Simulation summary

[HSE06@PBE] rutile germanium dioxide, neutral missing oxygen atom, 24-atom host supercell: calculated maximum gap around the Fermi energy = 2.272 eV, calculated HOMO-LUMO gap = 2.272 eV; vs experiment: undoped GeO2 (rutile, P42/mnm): band gap = 4.68 eV (10 K, optical absorption)
[r2SCAN+D3(BJ)] monoclinic Zr3HfC2Si2 in Pm (remark: doubtful: it includes the strain energy of another functional's geometry): E_f = -0.53 eV/atom
[PBE] orthorhombic PtTiSi2 (100) surface in Pmn21, slab thickness = 7.1 Å: surface energy γ = 1.28 J m-2
[PBE+D3] trigonal SnSi3C4 in P3m1, neutral missing tin atom, (0001) biaxial strain ε = -1.5% (indexed on the ordered crystal's axes), 32 atoms per cell (remark: doubtful: the moment doesn't fit the electron count, so bands are partly filled on this k-mesh): calculated maximum gap around the Fermi energy = 0.338 eV, calculated HOMO-LUMO gap = 0.000 eV
[r²SCAN] trigonal AlInScN3 in P-3m1, oxygen substituting for nitrogen (next to 6 In), substituted fraction x = 1/24 (remark: doubtful): net spin magnetisation per cell = 0.054 μB, maximum atom-resolved spin moment = 0.005 μB
[rVV10] hexagonal WSeTe in P63mc, neutral missing selenium atom, 24-atom host supercell: average outward breathing displacement of the defect's nearest neighbours = -0.128 angstrom, largest displacement of a host atom = 0.157 angstrom
[PBE+D3(BJ)] monoclinic ScSbSeTe2 in Cm: mean atomic volume = 26.6 A^3/atom
[PBEsol] orthorhombic ReMoS2Te2 (110) surface in Imm2, slab thickness = 5.0 Å: ⟨dNN⟩ = 2.450 angstrom, slab thickness between the outermost nuclei = 3.729 angstrom, shortest interatomic distance d_min = 2.298 angstrom
[HSE03] AlN, neutral N vacancy in a sheet, 32-atom cell: calculated maximum gap around the Fermi energy = 3.287 eV, calculated HOMO-LUMO gap = 0.398 eV, net spin magnetisation per cell = 1 μB, maximum atom-resolved spin moment = 0.028 μB
[HSE06@PBE] tetragonal ZnBeO2 (110) surface in I-42d, slab thickness = 7.6 Å: calculated Eg = 4.38 eV
[HSE06] trigonal In4P3Sb in P3m1 (remark: doubtful: the step to a band edge, which was taken from another method's bands, may not hold here): calculated HOMO-LUMO gap = 0.000 eV
[LDA] CdHg2ZnTe4 in Pmm2: calculated HOMO-LUMO gap = 0.000 eV
[PBEsol] trigonal cadmium metaarsenate in P-31m: mean atomic volume = 11.2 A^3/atom; vs experiment: volume = 10.91 Å³/atom (293 K, diffraction)
[PBEsol] alpha-strontium disilicide, barium substituting for strontium, doped with 6.25% barium: calculated HOMO-LUMO gap = 0.000 eV
[PBE+D3] aragonite-type strontium carbonate (001) surface, slab thickness = 4.3 Å (remark: doubtful: it includes the strain energy of another functional's geometry): surface energy γ = 0.82 J m-2
[PBE] tetragonal LaSbTe (100) surface in P4/nmm, slab thickness = 6.5 Å: E_vac − EF = 4.00 eV
[r²SCAN] hexagonal SiGe (11-20) surface in P-6m2, 7.8 Å thick hydrogen-passivated film: slab thickness between the outermost non-H nuclei = 5.825 angstrom, d_min (non-H atoms only) = 2.354 angstrom
[LDA] cubic tin carbide (001) surface in Fm-3m, slab thickness = 4.7 Å (remark: doubtful): electronic DOS in a window of about ±0.2 eV centered on the Fermi energy = 0.665 states/eV per atom
[PBE] epsilon-dititanium nitride, neutral nitrogen interstitial, Ti-rich case, periodic cell with 24 atoms: defect formation energy = 2.58 eV
[PBE+D3(BJ)] trigonal Ga4TeSe3 in P3m1, antimony substituting for selenium (site 6 of 6), substituted fraction x = 1/18 (remark: doubtful): net spin magnetisation per cell = 0.121 μB, maximum atom-resolved spin moment = 0.022 μB
[PBE] orthorhombic VTaTi2Si4 in Pmm2, zirconium substituting for vanadium, substituted fraction x = 1/4: energy of substitution = -0.30 eV
[r²SCAN] monoclinic TiHf4C2N3 in Cm, tantalum substituting for hafnium (site 2 of 4), substituted fraction x = 1/12: cell length a = 5.542 angstrom, lattice constant b = 3.199 angstrom, lattice parameter c = 13.07 angstrom, ⟨d⟩ from the doped site to its 6 NNs = 2.267 angstrom, change in cell volume per atom = -0.921 %
[r2SCAN+D3(BJ)] rhombohedral Sb2Se2Te in R-3m, two-dimensional crystal, thickness of 2 layers: ionization potential = 5.18 eV
[PET-OMat-S (machine-learned potential)] VPt3 in Pm-3m: mean atomic volume = 15.0 A^3/atom; vs experiment: volume = 14.49 Å³/atom (diffraction)
[PBE+D3(BJ)] monoclinic GaIn5Te2Se4 in Cm, two-dimensional crystal, thickness of 2 layers (remark: doubtful): ionization potential = 5.50 eV
[PBE] trigonal HfRbCsF6 in P3m1: aggregate shear-wave velocity VS = 1.350 km s⁻¹, Debye temperature from elastic constants = 166.6 K
[AM05] cubic Zn3V (111) surface in Pm-3m, slab thickness = 4.3 Å: surface energy γ = 2.13 J m-2
[RPBE] Sn3Si5 in R3m, neutral Si vacancy (site 5 of 5), 32-atom cell: electronic DOS in a window of about ±0.4 eV centered on the Fermi energy = 0.164 states/eV per atom
[PBEsol] tetragonal Y2AsPO8 in I-4m2: mean atomic volume = 12.5 A^3/atom
[rVV10] trigonal Ge2InSbTe5 in P3m1, neutral missing indium atom, 36-atom cell, chemical potentials of the pure elements (remark: doubtful): defect formation energy = 1.11 eV
[PBE] trigonal HgSrBaAs2 in P3m1 (remark: doubtful): electronic DOS in a window of about ±0.2 eV centered on the Fermi energy = 0.099 states/eV per atom
[HSE06@PBE] monoclinic Cd4BeSe2Te3 (010) surface in Cm, slab thickness = 6.5 Å: ionization potential = 5.96 eV